{"compound": "AlCdCuTe3", "space_group": "Cm", "method": "HSE06 hybrid DFT", "calculated direct band gap [eV]": 1.47, "density [g/cm³]": 5.40, "energy above the convex hull of competing phases [meV/atom]": 19}
{"compound": "AlInP2", "space_group": "P-4m2", "method": "HSE06 hybrid DFT", "calculated direct band gap [eV]": 2.48, "density [g/cm³]": 3.69, "energy above the convex hull of competing phases [meV/atom]": 16, "expt.": "Al0.5In0.5P (alloy, F-43m): smallest direct gap = 2.69 eV (film, 5 K)"}
{"compound": "CaO11Ti5", "space_group": "Pnma", "method": "HSE06 hybrid DFT", "calculated direct band gap [eV]": 4.50}
{"compound": "YInO3 (yttrium indium oxide)", "space_group": "I2_12_12_1", "method": "HSE06 hybrid DFT", "calculated direct band gap [eV]": 3.73, "density [g/cm³]": 5.99, "energy above the convex hull of competing phases [meV/atom]": 35}
{"compound": "As2Ba2Zn", "space_group": "Ibam", "method": "HSE06 hybrid DFT", "calculated direct band gap [eV]": 1.36, "calculated electronic band gap Eg with SOC included [eV]": 1.14, "density [g/cm³]": 5.29, "energy above the convex hull of competing phases [meV/atom]": -67}
{"compound": "Pb3(AsO4)2 (lead(II) arsenate)", "space_group": "P2_1/c", "method": "HSE06 hybrid DFT", "calculated direct band gap [eV]": 4.74, "density [g/cm³]": 7.23, "energy above the convex hull of competing phases [meV/atom]": 14, "expt.": "density = 7.8 g/cm³"}
{"compound": "NiWO4", "space_group": "P21/c", "method": "HSE06 hybrid DFT", "calculated direct band gap [eV]": 1.77, "expt.": "NiWO4 (P2/c): smallest direct gap = 3.0 eV (nanostructure, UV-Vis-NIR absorbance)"}
{"compound": "AuK2Sb", "space_group": "Cmcm", "method": "HSE06 hybrid DFT", "calculated direct band gap [eV]": 1.59}
{"compound": "CaInO(BO3)", "space_group": "Pnma", "method": "HSE06 hybrid DFT", "calculated direct band gap [eV]": 4.67}
{"compound": "Ba2Lu2O5", "space_group": "Ima2", "method": "HSE06 hybrid DFT", "calculated direct band gap [eV]": 3.80, "calculated electronic band gap Eg with SOC included [eV]": 3.75}
{"compound": "AgCu2S4Sb", "space_group": "I-42m", "method": "HSE06 hybrid DFT", "calculated direct band gap [eV]": 0.53}
{"compound": "Na2S2Zn", "space_group": "Ibam", "method": "HSE06 hybrid DFT", "calculated direct band gap [eV]": 3.49, "density [g/cm³]": 2.74, "energy above the convex hull of competing phases [meV/atom]": 8}
{"compound": "layered lithium niobite", "method": "HSE06 hybrid DFT", "calculated direct band gap [eV]": 2.44, "calculated electronic band gap Eg with SOC included [eV]": 2.38, "density [g/cm³]": 5.81, "energy above the convex hull of competing phases [meV/atom]": -118}
{"compound": "CFO3RbSr", "space_group": "P-6m2", "method": "HSE06 hybrid DFT", "calculated direct band gap [eV]": 6.00}
{"compound": "Bi3LiS5", "space_group": "C2/m", "method": "r2SCAN+rVV10", "calculated direct band gap [eV]": 1.47}
{"compound": "P4S3 (phosphorus sesquisulfide)", "space_group": "Pnma", "method": "HSE06+D3", "calculated direct band gap [eV]": 2.83, "density [g/cm³]": 2.29, "energy above the convex hull of competing phases [meV/atom]": 23, "expt.": "P4S3 (phase not stated): density = 2.03 g/cm³ (290 K, orthorhombic)"}
{"compound": "Ag2BeSe4Sn", "space_group": "I-4", "method": "HSE06 hybrid DFT", "calculated direct band gap [eV]": 1.41}
{"compound": "Nb6O16Sr", "space_group": "Amm2", "method": "HSE06 hybrid DFT", "calculated direct band gap [eV]": 3.79}
{"compound": "Al2SiTe", "space_group": "I-42d", "method": "HSE06 hybrid DFT", "calculated direct band gap [eV]": 1.59, "calculated electronic band gap Eg with SOC included [eV]": 1.47, "density [g/cm³]": 3.30, "energy above the convex hull of competing phases [meV/atom]": 36}
{"compound": "YAlCO", "space_group": "R-3m", "method": "r2SCAN+rVV10", "calculated direct band gap [eV]": 3.07}
{"compound": "SiTe4Zn2", "space_group": "I-42m", "method": "HSE06 hybrid DFT", "calculated direct band gap [eV]": 2.36}
{"compound": "Ag3Hg2In3Te8", "space_group": "P-4", "method": "HSE06 hybrid DFT", "calculated direct band gap [eV]": 0.69}
{"compound": "stannite-type CdCu2SiTe4", "method": "HSE06 hybrid DFT", "calculated direct band gap [eV]": 1.32, "density [g/cm³]": 5.72, "energy above the convex hull of competing phases [meV/atom]": -12, "expt.": "density = 5.86 g/cm³ (stannite, 300 K, X-ray)"}
{"compound": "Ba3MgNb2O9", "space_group": "P-3m1", "method": "r2SCANh", "calculated direct band gap [eV]": 4.35, "calculated electronic band gap Eg with SOC included [eV]": 4.13, "density [g/cm³]": 6.22, "energy above the convex hull of competing phases [meV/atom]": -58, "expt.": "density = 6.211 g/cm³ (perovskite, theoretical density from lattice constants)"}